Calculated properties

We ran DFT (r2SCAN) on monoclinic NiNb2Sb (space group P21/m) and found that its E_f is -0.20 eV/atom.
When PbSi2C2 (space group R3m) is calculated with PET-OMAD-S (machine-learned potential) (remark: doubtful: it includes the strain energy of another functional's geometry), the E_f is 0.51 eV/atom.
We ran TPSS on tetragonal Zn4Li3Mn (space group P4/mmm) (constrained to the MnAg3Zn4 lattice) and found that its magnetization M is 0.35 μ_B/atom.
We ran r2SCAN+rVV10 on tetragonal NiCs2F4 (space group I4/mmm) and found that its E_f is -2.75 eV/atom.
We ran WC on orthorhombic Ni2LaAsN (space group Cmcm) (sheared by +4.5% between the [001] and [010] axes) and found that its density of states within about 0.2 eV of the Fermi energy is 0.718 states/eV per atom.
We ran DFT (PBEsol) on rhombohedral Co8Nb3Sc (space group R3m) and found that its E_f is -0.23 eV/atom.
We ran r2SCAN+rVV10 on 1T-molybdenum disulfide (at a pressure of 2 GPa) and found that its a is 3.207 Å, its unit-cell edge length c is 5.786 Å, its mass density is 5.156 g/cc, its average nearest-neighbor distance is 2.412 Å and its smallest separation between any molybdenum atom and another atom is 2.412 Å. In the lab, MoS2 (P-3m1) at ambient pressure shows a = 3.19, c = 5.945 Å (single crystal, 293 K, single-crystal X-ray diffraction). In the lab, MoS2 (molybdenite, P63/mmc) at ambient pressure shows a density of 5.05 g/cm³.
When rhombohedral Pb7STe6 (space group R-3m) is calculated with DFT (r2SCAN), the orientationally averaged effective hole mass (harmonic average) is 0.141 m0.
When hexagonal Te2Se (space group P63mc) (+1.5% [0001] uniaxial strain) is calculated with MACE-MPA-0+D3(BJ) (machine-learned potential) (remark: doubtful: it relaxed to a cell whose proportions differ from the given one's by over 8%), the E(ε) − E(0) is 0.370 meV atom⁻¹ and the uniaxial stress σ (positive in tension) is 0.300 GPa.
We ran DFT (PBEsol) on monoclinic FeNO4 (space group C2) and found that its mean atomic volume is 12.0 Å³ per atom.
When cubic NiCe (space group Pm-3m) is calculated with DFT (PBEsol), the mean atomic volume is 18.8 Å³ per atom.
We ran DFT (r2SCAN) on rhombohedral MgSnF6 (magnesium hexafluorostannate) (space group R-3) (remark: doubtful: two programs disagree under PBEsol) and found that its ν_VRH is 0.046.
We ran DFT (LDA) on trigonal Mo2WS2Se2Te2 (space group P3m1) (ordered, space group P3m1, 4% unlike pairs) (remark: doubtful: it includes the strain energy of another functional's geometry) and found that its total energy with respect to the P3m1 configuration with 0% unlike-atom pairs is -1.691 meV atom⁻¹.
When MgGeSe2 (space group P4/mmm) is calculated with r2SCAN+rVV10, the mean atomic volume is 21.1 Å³ per atom.
When monoclinic Cu4CaBaO6 (space group P21/m) (constrained to the CaPbCu4O6 lattice) is calculated with DFT (PBEsol), the ν_VRH is 0.388, the polycrystalline P-wave velocity is 4.044 km s⁻¹, the polycrystalline transverse sound velocity is 1.729 km s⁻¹ and the Debye temperature (elastic) is 247.2 K.
We ran DFT (r2SCAN) on monoclinic Zn2HgCdTe4 (space group Cm) ((001) in-plane biaxial strain of -0.5%) and found that its a is 14.86 Å, its b-axis lattice constant is 4.454 Å, its unit-cell edge length c is 7.779 Å, its mass density is 6.242 g/cc, its average nearest-neighbor distance is 2.694 Å and its shortest Cd–neighbor distance in the first coordination shell is 2.793 Å.